Calculated properties

BaPb3 in R-3m, -0.8% biaxial strain in the (0001) plane / r2SCAN / a-axis length: 7.363 Å / lattice parameter c: 25.93 Å / mass per unit volume: 9.319 g cm⁻³ / mean nearest-neighbour (NN) spacing: 3.379 Å / minimum distance from Pb to its nearest neighbors: 3.183 Å / longest Pb–X distance (X = first-shell neighbor): 4.180 Å [measured: unstrained BaPb3 (Mg3In type, R-3m): density = 9.62 g/cm³ (single crystal, X-ray density, single-crystal X-ray diffraction); unstrained BaPb3 (R-3m): a = 7.291, c = 25.644 Å (diffraction)]
tetragonal SrSnO3 in #140, at 1.5 GPa / HSE06 / a-axis length: 5.655 Å / lattice parameter c: 8.195 Å / mass per unit volume: 6.445 g cm⁻³ / mean nearest-neighbour (NN) spacing: 2.153 Å / minimum distance from Sr to its nearest neighbors: 2.588 Å / longest Sr–X distance (X = first-shell neighbor): 2.828 Å [measured: SrSnO3 (orthorhombic, Pnma) at ambient pressure: density = 6.56 g/cm³ (powder, X-ray density)]
PtNi2Ga in #119 / r2SCAN / a-axis length: 3.757 Å / lattice parameter c: 7.071 Å / mass per unit volume: 12.72 g cm⁻³ / mean nearest-neighbour (NN) spacing: 2.579 Å / minimum distance from Ga to its nearest neighbors: 2.579 Å / longest Ga–X distance (X = first-shell neighbor): 2.657 Å
FeCo2Ni in #119, +0.8% biaxial strain in the (001) plane / PBEsol / a-axis length: 3.520 Å / lattice parameter c: 6.861 Å / mass per unit volume: 9.081 g cm⁻³ / mean nearest-neighbour (NN) spacing: 2.457 Å / minimum distance from Ni to its nearest neighbors: 2.457 Å / longest Ni–X distance (X = first-shell neighbor): 2.489 Å
Ca5MgTe5S in Cm, +0.75% biaxial strain in the (100) plane / HSE06 / a-axis length: 7.623 Å / b lattice parameter: 13.23 Å / lattice parameter c: 7.691 Å / mass per unit volume: 4.090 g cm⁻³ / mean nearest-neighbour (NN) spacing: 2.953 Å / minimum distance from Ca to its nearest neighbors: 2.951 Å
Fe2NiZnC in #123, spins parallel / PBEsol / a-axis length: 3.707 Å / lattice parameter c: 3.765 Å / mass per unit volume: 7.953 g cm⁻³ / mean nearest-neighbour (NN) spacing: 2.013 Å
Ag2CdSiO4 in #82 / r2SCAN / a-axis length: 5.850 Å / lattice parameter c: 6.242 Å / mass per unit volume: 6.533 g cm⁻³ / mean nearest-neighbour (NN) spacing: 1.915 Å
PtCo5Al6 in Cmmm / r2SCAN / a-axis length: 4.061 Å / b lattice parameter: 12.18 Å / lattice parameter c: 5.777 Å / mass per unit volume: 7.572 g cm⁻³ / mean nearest-neighbour (NN) spacing: 2.447 Å / minimum distance from Co to its nearest neighbors: 2.429 Å
Sb2STe2 in Cm, at 4.5 GPa / r²SCAN+D3(BJ) / a-axis length: 14.51 Å / b lattice parameter: 4.037 Å / lattice parameter c: 9.057 Å / mass per unit volume: 6.666 g cm⁻³ / mean nearest-neighbour (NN) spacing: 2.712 Å / minimum distance from Te to its nearest neighbors: 2.799 Å
Co2NiGa in #123 / r2SCAN / a-axis length: 3.447 Å / lattice parameter c: 3.832 Å / mass per unit volume: 8.983 g cm⁻³ / mean nearest-neighbour (NN) spacing: 2.437 Å
La3Pd2Ge4 in #12, +0.5% uniaxial strain along [010] / r2SCAN / a-axis length: 11.44 Å / b lattice parameter: 4.355 Å / lattice parameter c: 8.589 Å / mass per unit volume: 7.284 g cm⁻³ / mean nearest-neighbour (NN) spacing: 2.727 Å / minimum distance from La to its nearest neighbors: 3.232 Å
CaAuGa6 in #123, at 5 GPa / r2SCAN / a-axis length: 4.201 Å / lattice parameter c: 8.268 Å / mass per unit volume: 7.458 g cm⁻³ / mean nearest-neighbour (NN) spacing: 2.591 Å